{"compound": "Hg5S3SeTe", "space_group": "R3m", "method": "CHGNet 0.3.0 (machine-learned potential)", "V/N [Å³ per atom]": 29.3}
{"compound": "scandium manganese aluminum arsenide (ScMn2AlAs)", "space_group": "I4mm", "system": "ferromagnetic", "method": "DFT-PBEsol", "V/N [Å³ per atom]": 15.3}
{"compound": "rutile O2Ti", "space_group": "P42/mnm", "method": "DFT (LDA)", "V/N [Å³ per atom]": 10.1, "measured": "volume = 10.41 Å³/atom (diffraction)"}
{"compound": "zirconium niobium ruthenium silicide (ZrNbRu2Si2)", "space_group": "Pm", "system": "(010) plane strained biaxially by +1%", "method": "DFT-r2SCAN", "V/N [Å³ per atom]": 15.4}
{"compound": "MoVN2", "space_group": "P4/mmm", "method": "DFT-PBEsol", "V/N [Å³ per atom]": 9.3}
{"compound": "Mo3S4Se4V", "space_group": "P3m1", "method": "PBE+D3(BJ)", "V/N [Å³ per atom]": 18.3}
{"compound": "barium hafnium sulfide (BaHfS3)", "space_group": "I4/mcm", "method": "DFT-PBEsol", "V/N [Å³ per atom]": 23.9}
{"compound": "barium strontium hafnium oxide (BaSrHf2O6)", "space_group": "P4/mmm", "method": "SevenNet-0 (machine-learned potential)", "V/N [Å³ per atom]": 14.5}
{"compound": "zirconium titanium nitride (ZrTi6N7)", "space_group": "R-3m", "system": "external pressure of 10 GPa", "method": "DFT-PBE", "V/N [Å³ per atom]": 9.6}
{"compound": "Li2Be2CSe", "space_group": "P4mm", "method": "PBE+D3(BJ)", "V/N [Å³ per atom]": 10.7}
{"compound": "ordered GaSe0.5S0.5", "space_group": "P-6m2", "system": "-2.4% axial strain in the [1-100] direction", "method": "PBE+D3(BJ)", "V/N [Å³ per atom]": 22.8}
{"compound": "InGaO3", "space_group": "R-3", "method": "DFT-PBE", "V/N [Å³ per atom]": 11.5, "measured": "InGaO3 (P63/mmc): volume = 11.42 Å³/atom (diffraction)"}